Calculated properties

InGaAlN3 in Cm, -2.4% uniaxial strain along [100] | PBE | lattice constant a: 11.94 Å | lattice constant b: 3.306 Å | lattice constant c: 7.861 Å | density: 5.608 g/cm³ | mean distance to the nearest neighbour: 1.954 Å | shortest distance from Al to its first shell of neighbours: 1.884 Å
Al3Zr3C5 in P63/mmc | PBEsol | lattice constant a: 3.334 Å | lattice constant c: 27.46 Å | density: 5.211 g/cm³ | mean distance to the nearest neighbour: 2.137 Å | shortest distance from Zr to its first shell of neighbours: 2.294 Å | longest distance from Zr to its first shell of neighbours: 2.467 Å; vs observed: a = 3.347, c = 27.642 Å (powder, X-ray diffraction), density = 5.02 g/cm³ (ceramic)
Mo2Nb2Ge3Si5 in Amm2 | r²SCAN | lattice constant a: 9.273 Å | lattice constant b: 4.644 Å | lattice constant c: 8.135 Å | density: 6.977 g/cm³ | mean distance to the nearest neighbour: 2.660 Å
Ga2AlInO6 in R3, at 4 GPa | PBEsol | lattice constant a: 5.042 Å | lattice constant c: 13.47 Å | density: 6.336 g/cm³ | mean distance to the nearest neighbour: 1.921 Å | shortest distance from In to its first shell of neighbours: 2.070 Å | longest distance from In to its first shell of neighbours: 2.273 Å
Na2CoRe2O8 in P-1 | PBE+U | lattice constant a: 4.988 Å | lattice constant b: 6.171 Å | lattice constant c: 6.637 Å
TiPt4Te6Se4 in P3m1, +2.4% biaxial strain in the (0001) plane | rev-vdW-DF2 | lattice constant a: 4.003 Å | lattice constant c: 26.07 Å | density: 8.766 g/cm³ | mean distance to the nearest neighbour: 2.678 Å | shortest distance from Te to its first shell of neighbours: 2.669 Å | longest distance from Te to its first shell of neighbours: 2.821 Å
hexagonal WC in P-6m2 | PBEsol | lattice constant a: 2.901 Å | lattice constant c: 2.831 Å | density: 15.76 g/cm³ | mean distance to the nearest neighbour: 2.193 Å; vs observed: a = 2.9, c = 2.831 Å (simple hexagonal), density = 15.5 g/cm³ (ceramic, typical value)
Co2RuSi6 in Immm | PBE | lattice constant a: 3.800 Å | lattice constant b: 5.642 Å | lattice constant c: 11.41 Å | density: 5.261 g/cm³ | mean distance to the nearest neighbour: 2.340 Å
GeSi2N4 in Pm, -1.2% biaxial strain in the (100) plane | LDA | lattice constant a: 7.731 Å | lattice constant b: 2.916 Å | lattice constant c: 7.635 Å | density: 4.083 g/cm³ | mean distance to the nearest neighbour: 1.734 Å | shortest distance from Si to its first shell of neighbours: 1.715 Å
Ge in Ia-3, -2% biaxial strain in the (111) plane | PBEsol | lattice constant a: 6.891 Å | density: 5.902 g/cm³ | mean distance to the nearest neighbour: 2.452 Å | shortest distance from Ge to its first shell of neighbours: 2.450 Å | longest distance from Ge to its first shell of neighbours: 2.486 Å | strain normal to the (111) plane: 1.416 %; vs observed: Ge (BC8, Ia-3): a = 6.932 Å (298 K, metastable, recovered from high pressure, powder X-ray diffraction); Ge (δ, cubic, Ia-3): density = 5846 kg/m³ (metastable, decompressed from high pressure)
Hf2SnSiO8 in I-4m2 | PBEsol | lattice constant a: 6.681 Å | lattice constant c: 6.361 Å | density: 7.390 g/cm³ | mean distance to the nearest neighbour: 1.839 Å
GaInP2 in Pmn21, +1% uniaxial strain along [100] | PBEsol | lattice constant a: 4.029 Å | lattice constant b: 8.019 Å | lattice constant c: 5.622 Å | density: 4.507 g/cm³ | mean distance to the nearest neighbour: 2.397 Å | shortest distance from In to its first shell of neighbours: 2.521 Å